Simulation summary

1. HfTiSnSiO$_{8}$ [I$\bar{4}$m2, #119], pressurized to 12 GPa: r2SCAN calculated bandgap 3.29 eV
2. Ga$_{3}$AlN$_{4}$ [Amm2, #38], pressurized to 1.5 GPa: GLLB-SC calculated bandgap 3.76 eV; vs measured: Al0.25Ga0.75N (alloy): optical gap 4.2 eV (film, nanostructure, 10 K, approximate absorption edge, waveguide layer in GaN quantum dot heterostructure, photoluminescence excitation)
3. β-GaN, +1.5% [111] uniaxial strain, lateral dimensions fixed: PBEsol calculated bandgap 1.59 eV; vs measured: unstrained GaN (cubic, F-43m): band gap 3.3 eV
4. tetragonal SrWO$_{4}$, pressurized to 5 GPa: HSE06@PBE calculated bandgap 6.34 eV
5. HgSnS$_{2}$, 2D slab: PBE calculated bandgap 0.49 eV
6. LaAl$_{2}$B [P6$_{2}$22, #180], uniaxially strained by +2% along [11$\bar{2}$0]: PBE calculated bandgap 0.00 eV
7. ordered PbS0.25Se0.25Te0.5 [#160], under biaxial strain of +2% in the (0001) plane: LDA calculated bandgap 0.16 eV
8. MgGeO$_{3}$ ilmenite: RPBE calculated bandgap 4.08 eV; vs measured: MgGeO3 (Pbca): optical gap 5.68 eV (polycrystal, 295 K, diffuse reflectance)
9. TiNbGa$_{2}$ [Pmmm, #47], ε$_{biax}$ = -2.25% in the (001) plane, all other strains zero: revPBE calculated bandgap 0.00 eV
10. Bi$_{3}$ZnN [Pm$\bar{3}$m, #221], fixed Ir$_{3}$ZnN cell: PBE calculated bandgap 0.00 eV
11. TaNb$_{2}$P$_{3}$ [P$\bar{3}$m1, #164]: LAK calculated bandgap 0.00 eV
12. Si$_{3}$C [P$\bar{4}$m2, #115], +3.6% isotropic strain within the (001) plane: PBEsol calculated bandgap 0.00 eV
13. PbAl$_{2}$ZrO$_{6}$ [P4/mmm, #123]: PBE0@PBE calculated bandgap 3.96 eV
14. MgHfTa$_{2}$O$_{8}$ [P2, #3]: HSE06@PBE calculated bandgap 5.78 eV
15. Bi$_{2}$Te$_{3}$, 2D slab: PBE0@PBE calculated bandgap 2.03 eV
16. TaNbO$_{5}$ [Pmn2$_{1}$, #31]: PBEsol calculated bandgap 2.22 eV
17. WPtS4 [P2/m], at 0.5 GPa: optB86b-vdW calculated bandgap 0.00 eV
18. WTiSi2 [Pmc21]: r2SCAN calculated bandgap 0.00 eV
19. RbLiMn$_{3}$O$_{6}$ [C2, #5]: PBEsol calculated bandgap 0.00 eV
20. 1T-HfS2 [P-3m1]: HSE06 calculated bandgap 1.61 eV; vs measured: band gap 1.7 eV
21. Cd$_{2}$SSe [Cm, #8], Cm ordered phase, 56% dissimilar pairs: PBEsol calculated bandgap 0.60 eV
22. Li2SiO3 [Cmc21]: HSE03 calculated bandgap 6.66 eV
23. Nb$_{2}$O$_{5}$ [Cmmm, #65], uniaxially strained by -0.8% along [100]: HSE06@PBE calculated bandgap 3.44 eV; vs measured: unstrained Nb2O5 (phase not stated): band gap 3.49 eV (approximate)
24. Ti$_{2}$NbN$_{3}$ [P$\bar{3}$m1, #164]: LDA (VWN) calculated bandgap 0.00 eV